Computed values

A freestanding sheet of PbF4 (lead tetrafluoride) (I4/mmm) (2 layers) was studied in HSE06@PBE, where its computed VBM–CBM gap equals 4.24 eV.

Within HSE, the (100) surface of rutile TiO2 (P42/mnm) (11.5 Å film) is found to have a computed VBM–CBM gap of 3.60 eV. Experimentally, bulk TiO2 (rutile, P42/mnm) has a band gap of 3.05 eV (298 K).

HgCdSTe (R3m) was studied in r²SCANh (remark: doubtful: the k-mesh, or the interpolation on it, may be too coarse), where its computed VBM–CBM gap equals 0.27 eV.

The (11-20) surface of LaY2LuO6 (P3m1) (5.5 Å film) was studied in HSE06@PBE, where its computed VBM–CBM gap equals 4.06 eV.

Within DFT-LDA, CdHfO3 (C2/m) is found to have a computed VBM–CBM gap of 2.29 eV.

Within DFT-LDA, a freestanding sheet of MoReWS3Se3 is found to have a computed VBM–CBM gap of 0.00 eV.

Within r²SCAN+rVV10, a freestanding sheet of epsilon-indium monoselenide (P-6m2) (3 layers) is found to have a computed VBM–CBM gap of 1.16 eV. In experiments on InSe (P-6m2), the optical gap is 1.9 eV (film, 2 layers, 300 K, photoluminescence).

Within HSE, Zn4Li4As3P (P-43m) is found to have a computed VBM–CBM gap of 1.61 eV.

A (10-10)-oriented film of Bi2LaLi3 (about 12 Å thick, with Ag for the outermost Li) was studied in HSE (remark: doubtful: the step to a band edge, which was taken from another method's bands, may not hold here), where its computed VBM–CBM gap equals 0.25 eV.

A (110) slab of zinc-blende cadmium telluride (7.0 Å film) was studied in HSE06@PBE, where its computed VBM–CBM gap equals 2.11 eV. When bulk CdTe (cubic, F-43m) is measured, the band gap is 1.44 eV (direct).

In3YN4 (P21/m) was studied in HSEsol, where its computed VBM–CBM gap equals 1.48 eV.

ordered NiGe0.5Si0.5 (Pmn21) was studied in WC, where its computed VBM–CBM gap equals 0.00 eV.